Calculated properties

+0.5%-strained GaP with carbon doping of 4×10¹³ cm⁻³
functional: effective-mass theory with HSE06 parameters and dopant level, in ionisation statistics
dopant freeze-out temperature: 59.2 K

PtRbCsGe (P3m1)
functional: r²SCAN+rVV10
ΔE_f: -0.30 eV atom⁻¹

NbSc₂Sb₂ (P4/nmm)
functional: r²SCAN+rVV10
net magnetization: 0.00 μ_B/atom

PbSnP2S6 (P21)
functional: HSE06+D3
calculated smallest direct band-gap energy E_g,dir: 2.51 eV
crystal density: 4.40 g/cm³
energy above the convex hull of competing phases: 1 meV/atom

cation-initiated Al₃InAs₄ on SiGe₆Sn under −0.8% strain
functional: r²SCAN
remark: positive if it keeps its carrier in the second material
VBO: 1.19 eV

NiPrP (P6₃/mmc), (10-12) face
functional: RPBE
DFT-RPBE energy of side-by-side CH₄ dissociation products: 0.50 eV

beryllium tungstate (I-4)
functional: rev-vdW-DF2
net magnetization: 0.00 μ_B/atom

Ac₂TlI₂ (R-3m)
functional: rev-vdW-DF2
atomic volume: 42.4 Å³ per atom

SrBa₃O₄ (R-3m)
functional: DFT-r2SCAN
calculated bandgap: 2.63 eV

Au/Ir/Pd(111) surface strained by −0.3%
functional: RPBE with the computational hydrogen electrode
ORR overpotential: 0.774 V

B1 barium monoxide
functional: DFT-r2SCAN
average surface energy of the equilibrium crystal shape: 0.39 J/m²
fractional area of the dominant set of symmetry-equivalent faces on the Wulff polyhedron: 100 %
Wulff shape flatness: 1
elongation of the Wulff shape: 1
sphericity (Wulff construction): 0.81
5 nm particle formation energy: -2.681 eV atom⁻¹

Mg5OsP2H6 (R-3m)
functional: DFT-r2SCAN
atomic volume: 12.4 Å³ per atom

Ti3Al2N2 (R-3m)
functional: r²SCAN+rVV10
crystal density: 4.24 g/cm³
cohesive energy E_c: 5.85 eV atom⁻¹
total density of states (TDOS) at E_F: 0.565 per eV per atom

GeMe3(NHMe), 150 °C
functional: B3LYP-D3(BJ) saddle energies with OrbMol vibrations in transition-state theory and a hole-coating simulation
log10 of the precursor exposure needed to coat the hole, in Pa·s: 4.50
log₁₀ of the slower surface's fractional coverage θ_slow: -10.2

wolframite-type ScNbO4 (P2/c)
functional: DFT-HSE06
calculated bandgap: 5.13 eV
experiment: band gap = 4.8 eV (monoclinic wolframite-type, powder, UV-vis diffuse reflectance)

KCu2O4 (Cmmm)
functional: DFT-r2SCAN
ΔE_f: -0.77 eV atom⁻¹

+0.45%-strained GaP with magnesium doping of 1×10¹³ cm⁻³
functional: effective-mass theory with HSE06 parameters and dopant level
impurity binding energy: 45.1 meV
root-mean-square radius: 2.50 nm

tetragonal bismuth chloride oxide (P4/nmm)
functional: r²SCAN+rVV10
self-trapping energy for holes: 0.14 eV
energy of the self-trapped hole level above the valence band maximum: 0.68 eV

CsCl-type OsHf
functional: DFT-PBE
net magnetization: 0.00 μ_B/atom

TlAsF₈ (P1)
functional: DFT-HSE06
calculated bandgap: 3.96 eV

NaSnN (P63mc)
functional: DFT-HSE06
calculated bandgap: 1.80 eV

RaIr2 (Fd-3m)
functional: DFT-PBE
atomic volume: 21.6 Å³ per atom

Sn₂Cu₈S₉ (P1), element: Cu, temperature: 600, vacancies: 0
functional: PET-MAD corrected by r²SCAN, by classical dynamics
base-10 logarithm of the tracer self-diffusion coefficient of copper at 600 K with no defects introduced (value or upper bound): -5.93 log₁₀ of cm²/s
Cu diffusion activation energy E_a (pristine crystal, MD with a DFT-corrected MLIP): 0.25 eV

negatively charged NV center in cubic SiC with one side C atom and strain components of +1%, +2% and −1%
functional: r²SCAN energies of spin-polarised determinants
singlet–triplet gap (E_S − E_T): 0.060 eV